First-principles data

Ba₂RuHgN in P4/mmm was studied in r2SCAN+SOC, where its volume equals 25.8 Å³/atom.

Within MS-PBEl, Sc₄Sb₂PSe in P4/mmm is found to have a volume of 22.8 Å³/atom.

Within BLYP, LiHfPd₂ in Fm3̄m is found to have a volume of 17.1 Å³/atom.

Mg4IrAuIn2 in P-6m2 was studied in HSE06, where its volume equals 20.0 Å³/atom.

Within r²SCAN, PbVO3 in P21/m (no spin) is found to have a volume of 14.5 Å³/atom. Measurements on PbVO3 (P4mm) find a volume of 13.49 Å³/atom (293 K, diffraction).

TiVGe₂ in Pmm2 was studied in PBEsol, where its volume equals 14.8 Å³/atom.

Within LDA, Ni₂B₃ in P6₃/mmc is found to have a volume of 8.0 Å³/atom.

CrNi₆P in P4/mmm was studied in r²SCAN, where its volume equals 10.8 Å³/atom.

Within rVV10, CH7N7O4 in Pc (at 4.5 GPa) is found to have a volume of 7.8 Å³/atom. Experiment gives CH7N7O4 (Pc) at ambient pressure a volume of 9.59 Å³/atom (293 K, diffraction).

IrAl₈ in I4/mmm was studied in mBEEF, where its volume equals 15.1 Å³/atom.

FeB-type TiSi in Pnma was studied in PBEsol, where its volume equals 14.5 Å³/atom.

Within PET-OMAD-S (machine-learned potential), Ru7Sn3 in C2/m is found to have a volume of 15.2 Å³/atom.

Hg₇Se₅Te₂ in R3m was studied in PET-OMAD-S+D3(BJ) (machine-learned potential), where its volume equals 29.4 Å³/atom.

Within HSE06+D3(BJ), C₄H₅BrClN₃ in P1̄ is found to have a volume of 12.0 Å³/atom. In experiments on it, the volume is 11.97 Å³/atom (158 K, diffraction).

Within PBEsol, La4PdPtAl2 in Pmm2 is found to have a volume of 26.0 Å³/atom.

Within HSE06, Ga₃PBi₂ in P4/mmm is found to have a volume of 22.4 Å³/atom.

Within r2SCAN+rVV10, MgCd₂Y₃Au₂Ag in Ama2 is found to have a volume of 22.3 Å³/atom.

Within GFN1-xTB (tight binding), SnPb₄Se₅ in R3̄m is found to have a volume of 25.2 Å³/atom.

Sc3AlN4 in P2/m was studied in r²SCAN, where its volume equals 10.7 Å³/atom.

Within r²SCAN, Sb3Al5PAs7 in R3m is found to have a volume of 26.4 Å³/atom.

ordered MgHfSb₀.₅As₀.₅ in Cmcm (ε_biax = +1% in the (001) plane) was studied in HSE06, where its volume equals 22.0 Å³/atom.

Nb₃WCN₂ in Imm2 was studied in PBEsol, where its volume equals 11.6 Å³/atom.

Within r2SCAN+rVV10, Pt₄ZrSTe₉ in Cm is found to have a volume of 25.8 Å³/atom.

Within MACE-MPA-0 (machine-learned potential), ZrCrGe in I4/mmm (remark: not the ground state) is found to have a volume of 16.6 Å³/atom.

Sc₆CN₂ in C2/m was studied in PBEsol, where its volume equals 16.0 Å³/atom.

Within TM, Sc4RuIr in I422 (at 4 GPa) is found to have a volume of 19.1 Å³/atom.

Cu₂AuAl in P4/mmm was studied in SOGGA, where its volume equals 13.4 Å³/atom.

rhombohedral Bi2Se3 in R-3m (+3% uniaxial strain along [1-100]) was studied in PET-OMat-S+D3(BJ) (machine-learned potential), where its volume equals 28.6 Å³/atom. Experiment gives unstrained Bi2Se3 (R-3m) a volume of 28.38 Å³/atom (diffraction).

Within PBEsol, SmSF in P4/nmm (pressurized to 12 GPa) is found to have a volume of 15.3 Å³/atom. In experiments on SmSF (P4/nmm) at ambient pressure, the volume is 17.29 Å³/atom (diffraction).

BaIn6Pb2 in P4/mmm was studied in HSE06, where its volume equals 30.7 Å³/atom.

CS₂ in Cmce (ε_biax = +4.5% in the (010) plane) was studied in LDA (remark: doubtful: it relaxed to a cell whose proportions differ from the given one's by over 8%), where its volume equals 22.8 Å³/atom.

C₆H₆BrN in P2₁/m (pressurized to 1.5 GPa) was studied in PET-OMAD-S+D3(BJ) (machine-learned potential), where its volume equals 9.5 Å³/atom. Experimentally, C6H6BrN (P21/m) at ambient pressure has a volume of 11.43 Å³/atom (120 K, diffraction).